Computed values

Crystal & Space group & Case & Method & Result & lab value \\
\hline
monoclinic Cd$_5$Hg$_3$Se$_4$Te$_4$ & Pm & P$_{Te}$ (site 1 of 4), 1 in 8 & DFT-r2SCAN & unit-cell edge length a 7.341 angstrom; unit-cell parameter b 4.410 angstrom; lattice constant c 15.55 angstrom; ⟨d⟩ from the doped site to its 4 NNs 2.515 angstrom; relative variation of the volume per atom -2.251 % & - \\
Pb2O3 & - & (001) film, about 9 Å thick & DFT-PBEsol & unit-cell edge length a 6.040 angstrom; unit-cell parameter b 8.460 angstrom; ⟨d$_{NN}$⟩ 2.160 angstrom; thickness between the outermost atoms 7.506 angstrom & - \\
orthorhombic In$_4$P$_3$Sb & Pmm2 & Pb$_{In}$ (next to 2 P and 2 Sb), 1 in 16 & DFT-r2SCAN & unit-cell edge length a 4.282 angstrom; unit-cell parameter b 8.694 angstrom; lattice constant c 6.065 angstrom; ⟨d⟩ from the doped site to its 4 NNs 2.824 angstrom; relative variation of the volume per atom 1.254 % & - \\
HfNbN & P4/nmm & - & DFT-r2SCAN & unit-cell edge length a 3.285 angstrom; lattice constant c 7.813 angstrom; volumetric mass density 11.24 g/cc; ⟨d$_{NN}$⟩ 2.199 angstrom; ⟨d$_{NN}$⟩ for Nb 2.220 angstrom & - \\
α-quartz GeO$_2$ & - & Se$_{O}$, 4.17% Se & DFT-HSE06 & unit-cell edge length a 5.105 angstrom; lattice constant c 5.756 angstrom; ⟨d⟩ from the doped site to its 2 NNs 2.272 angstrom; relative variation of the volume per atom 4.553 % & - \\
orthorhombic GePtZr & Pnma & - & DFT-r2SCAN & unit-cell edge length a 6.697 angstrom; unit-cell parameter b 3.987 angstrom; lattice constant c 7.698 angstrom; volumetric mass density 11.60 g/cc; ⟨d$_{NN}$⟩ 2.617 angstrom; average distance from Pt to its 12 nearest neighbors 2.886 angstrom & a = 6.658, b = 3.975, c = 7.665 Å (powder XRD, on the paper's own axes) \\
cubic F$_6$Fr$_2$LuRb & Fm$\bar{3}$m & - & DFT-HSE06 & unit-cell edge length a 9.729 angstrom & - \\
kesterite Cu2ZnSnSe4 & I-4 & Nb substituting for Cu (site 1 of 2), 1 in 10 & DFT-r2SCAN & unit-cell edge length a 5.736 angstrom; lattice constant c 11.53 angstrom; ⟨d⟩ from the doped site to its 4 NNs 2.493 angstrom; relative variation of the volume per atom 2.661 % & - \\